Computed values

GGA-PBEsol predicts that FeNi (P4/mmm) (on the lattice of FePd) has a net moment of 1.74 μB per atom. Measurements on unstrained FeNi (alloy, Fm-3m) find a saturation moment per atom of 1.64 μB (magnetic induction).
r²SCAN gives Co3Fe2 (I4/mmm) a net moment of 2.24 μB per atom.
GGA-PBEsol predicts that Al2CoNi (P4/mmm) (ε_biax = -3.6% in the (110) plane, all other strains zero) has a net moment of 0.00 μB per atom.
r²SCAN predicts that Cd2MnSeTe2 (Imm2) (biaxially strained by -1% in the (001) plane) has a net moment of 0.83 μB per atom.